{"formula": "tetragonal Ru2NiCuAl2", "sg": "P4mm, No. 99", "xc": "MACE-MPA-0 (machine-learned potential)", "lowest optical-branch frequency at the BZ center (negative for an imaginary mode) [cm-1]": 65.72}
{"formula": "monoclinic Sc6AsP2Sb3", "sg": "C2/m, No. 12", "case": "(010)-plane biaxial strain: -1.5%", "xc": "r2SCAN+SOC", "DOS within ~0.4 eV of EF [states/eV per atom]": 0.192}
{"formula": "Ru4CoAu4", "sg": "I4/mmm", "case": "-2.4% biaxial strain in the (100) plane", "xc": "HISS", "calculated band gap [eV]": 0.00}
{"formula": "monoclinic PtAu3Pd3Al", "sg": "C2/c, No. 15", "xc": "HSE06", "remark": "doubtful: it includes the strain energy of another functional's geometry", "formation energy per atom [eV atom⁻¹]": -0.37}
{"formula": "tetragonal RhCo2Ni2Al5", "sg": "P4/mmm, No. 123", "xc": "r2SCAN", "C33 [GPa]": 264.8, "C44 [GPa]": 142.9, "Voigt-Reuss-Hill Poisson ratio ν_VRH": 0.270, "polycrystalline longitudinal sound velocity [km/s]": 7.075, "transverse sound velocity vt of the polycrystalline aggregate [km/s]": 3.974, "Debye temperature derived from elastic moduli [K]": 577.1}
{"formula": "tetragonal CsSrBi", "sg": "P4/nmm, No. 129", "case": "at a pressure of 2 GPa", "xc": "HSEsol", "remark": "doubtful", "harmonic average of the effective mass of holes over crystal directions [mₑ]": 0.881}
{"formula": "tetragonal LaRhGa4Si2", "sg": "P4/mmm, No. 123", "case": "fixed LaRhAl4Si2 cell", "xc": "PET-MAD-S 1.6 (machine-learned potential)", "bulk modulus [GPa]": 92}
{"formula": "tetragonal BaZrO3", "sg": "I4/mcm, No. 140", "xc": "PBEsol", "calculated band gap [eV]": 3.26, "lab value": "BaZrO3 (Pm-3m): band gap 5.1 eV (powder, UV-vis diffuse reflectance)"}
{"formula": "tetragonal Pd4Ag2ZnCd", "sg": "P4/mmm, No. 123", "xc": "HSE06", "lowest optical-branch frequency at the BZ center (negative for an imaginary mode) [cm-1]": 68.64}
{"formula": "baddeleyite-type TiO2", "sg": "P2_1/c, No. 14", "xc": "HSE06", "atomic volume [Å³ per atom]": 9.6, "lab value": "volume 8.68 Å³/atom (diffraction)"}
{"formula": "rhombohedral Mg4Pd3Zn", "sg": "R-3m, No. 166", "xc": "HSE06", "atomic volume [Å³ per atom]": 16.3}
{"formula": "tetragonal LaPtAuGa2", "sg": "P4/nmm, No. 129", "xc": "PBEsol", "atomic volume [Å³ per atom]": 19.7}
{"formula": "cubic Tl2SnF6", "sg": "Fm-3m, No. 225", "xc": "PBEsol", "electron effective mass m* [mₑ]": 0.62}
{"formula": "triclinic C26H10F2N4S2", "sg": "P-1, No. 2", "case": "at a pressure of 3 GPa", "xc": "rVV10", "remark": "doubtful: the cell isn't fully relaxed", "harmonic average of the effective mass of holes over crystal directions [mₑ]": 1.313}
{"formula": "In2Ga5PAs6", "sg": "R3m", "xc": "r2SCAN", "formation energy per atom [eV atom⁻¹]": -0.41}
{"formula": "monoclinic Ti2V4MoWSi4", "sg": "Cm, No. 8", "xc": "r2SCAN+SOC", "DOS within ~0.4 eV of EF [states/eV per atom]": 0.666}
{"formula": "Pb3STeSe", "sg": "C2/m", "case": "-2.4% biaxial strain in the (100) plane", "xc": "HSE06", "atomic volume [Å³ per atom]": 29.4}
{"formula": "Cu3ClI2", "sg": "Imm2", "xc": "DD-r2SCANH", "calculated direct band gap [eV]": 2.664}
{"formula": "tetragonal Hf5Ru4Co", "sg": "P4/mmm, No. 123", "xc": "PBEsol", "lattice constant a [Å]": 3.200, "c lattice constant [Å]": 15.85, "density [g/cc]": 13.86, "average nearest-neighbor distance [Å]": 2.757}
{"formula": "trigonal In2NiAu3Sn3", "sg": "P3m1, No. 156", "xc": "LDA", "remark": "doubtful: it includes the strain energy of another functional's geometry", "formation energy per atom [eV atom⁻¹]": -0.11}
{"formula": "cubic Mn6RuPd", "sg": "Pm-3, No. 200", "xc": "OFR2", "remark": "not the ground state; doubtful", "magnetic moment [μ_B/atom]": 2.64}
{"formula": "trigonal Zr2TiS4Se2", "sg": "P3m1, No. 156", "xc": "HSE06+D3", "calculated direct band gap [eV]": 0.780}
{"formula": "trigonal ZrTaCSn", "sg": "P-3m1, No. 164", "xc": "vdW-DF3-opt1", "DOS within ~0.4 eV of EF [states/eV per atom]": 0.403}
{"formula": "orthorhombic TiAg6Al6", "sg": "Immm, No. 71", "xc": "r2SCAN", "density [g/cc]": 6.403, "average nearest-neighbor distance [Å]": 2.704, "lattice constant a [Å]": 5.451, "b [Å]": 8.798, "c lattice constant [Å]": 9.268, "mean bond length between the Ag site and its 10 nearest neighbours [Å]": 2.726}